DFT results

According to r2SCAN, the C1 Si4 (112̄0) surface (R3m) (t_film = 3.5 Å) has a computed smallest direct gap of 0.950 eV. According to HSE06, the Al2 As3 In3 P2 (112̄0) surface (R3m) (t_film = 4.1 Å) has a computed smallest direct gap of 2.700 eV. At the HSE06@PBE level, the (010) surface of HfZrO4 (P21/m) (5.4 Å film) shows a computed smallest direct gap of 4.999 eV. At the HSE06@PBE level, the corundum-type indium oxide (0001) surface (t_film = 14.5 Å) shows a computed smallest direct gap of 2.682 eV. Experimentally, bulk In2O3 (Ia-3) has a band gap of 2.7 eV. At the HSE06@PBE level, the O4 Si1 Sn1 (110) surface (C222₁) (t_film = 5.1 Å) shows a computed smallest direct gap of 4.656 eV. According to LDA, the Al1 B3 N4 (112̄0) surface (P3m1) (t_film = 4.0 Å) has a computed smallest direct gap of 1.723 eV. According to PW91, Ga₂S₃ (gallium(III) sulfide) (Imm2) has a computed smallest direct gap of 1.589 eV. Experiment gives Ga2S3 (monoclinic, Cc) a band gap of 3.05 eV (single crystal, 300 K, thermoreflectance). According to LDA, a slab cut parallel to the (100) plane of NaZnSb (sodium zinc antimonide) (thickness ~9 Å, Mg replacing the outermost Zn atoms) has a computed smallest direct gap of 0.269 eV. According to PBE+D3(BJ), a 2D form of Mo1 S1 Se1 (P3̄m1) (3-layer) has a computed smallest direct gap of 1.594 eV. According to LDA, a 2D form of Al1 Ge2 Sb1 Se5 (P3m1) (1-layer slab) has a computed smallest direct gap of 0.778 eV. At the HSE06 level, gallium aluminum nitride (GaAlN₂) (R3̄m) shows a computed smallest direct gap of 3.958 eV. At the HSE06 level, the (110) facet of indium aluminum nitride (InAlN₂) (I4̄2d) (t_film = 6.6 Å) shows a computed smallest direct gap of 2.468 eV. Experimentally, Al0.5In0.5N (alloy, wurtzite, P63mc) has an optical gap of 2.56 eV (film, sputtered on sapphire, degenerate n-type 10^20-10^21 cm-3, Burstein-Moss shifted). According to optB86b-vdW, the Ge1 Si3 Sn2 (100) surface (Imm2) (d_slab = 8.2 Å, hydrogen termination) has a computed smallest direct gap of 0.642 eV. At the HSE06 level, the zinc-blende mercury telluride (110) surface (t_film = 7.1 Å) shows a computed smallest direct gap of 1.318 eV. Experimentally, bulk HgTe (zincblende, F-43m) has a band gap of 0.0 eV (298 K, zero-gap, direct). According to PBEsol, the Hg1 Mg2 Se1 Te2 (100) surface (Imm2) (t_film = 6.7 Å) has a computed smallest direct gap of 1.577 eV. According to rev-vdW-DF2, In4TeSeS2 (Pm) has a computed smallest direct gap of 0.352 eV. At the rSCAN level, a 2D form of Mo1 Se1 Te1 (P6₃mc) (3-layer) shows a computed smallest direct gap of 0.206 eV. According to HSE06, a 2D form of PtS₂ (platinum disulfide) (P3̄m1) (3-layer) has a computed smallest direct gap of 1.764 eV. According to PBE0@PBE, a slab cut parallel to the (0001) plane of Ge₃N₄ (germanium nitride) (thickness ~8 Å, P replacing the outermost N atoms) has a computed smallest direct gap of 2.807 eV. At the PBE+D3(BJ) level, a 2D form of S2 Se4 Sn3 (Cm) (2-layer) shows a computed smallest direct gap of 0.701 eV. At the PBE+D3(BJ) level, a 2D form of S3 Se5 Sn4 (Cm) (1-layer slab) shows a computed smallest direct gap of 0.853 eV. According to revTPSS, the Pb2 Se1 Sn1 Te2 (100) surface (Imm2) (t_film = 8.9 Å) has a computed smallest direct gap of 0.595 eV. According to HSE06@PBE, the (010) facet of sodium lithium yttrium selenide (NaLiY₂Se₄) (C2/m) (t_film = 6.1 Å) has a computed smallest direct gap of 2.295 eV. According to HSE06, rock-salt strontium oxide has a computed smallest direct gap of 4.914 eV. Experiment gives SrO (Fm-3m) a smallest direct gap of 5.79 eV (at X, at an unstated temperature, by optical measurements, on a single crystal). At the LDA level, C4 Si1 (R3̄m) shows a computed smallest direct gap of 2.869 eV. According to revPBE+D3(BJ), the orthorhombic zinc germanium nitride (100) surface (t_film = 10.9 Å) has a computed smallest direct gap of 1.109 eV. As measured, bulk ZnGeN2 (Pna21) has a band gap of 3.2 eV (powder, diffuse reflectance at room temperature). According to HSE06@PBE, Al3 As2 Sb1 (P3m1) has a computed smallest direct gap of 1.257 eV. At the LDA level, CsAlBr₄ (cesium tetrabromoaluminate) (Pnma) shows a computed smallest direct gap of 3.898 eV. At the BLYP level, the (11-20) surface of CaZrNP (R3m) (5.3 Å film) shows a computed smallest direct gap of 1.192 eV. At the PBE+D3(BJ) level, a 2D form of Mo1 S3 Se3 W2 (Cm) (2-layer) shows a computed smallest direct gap of 1.567 eV. According to HSE06@PBE, the (010) surface of Ga2AlAs3 (Imm2) (6.0 Å film) has a computed smallest direct gap of 1.401 eV. At the HSE06 level, MgZnSe2 (P63mc) shows a computed smallest direct gap of 2.788 eV.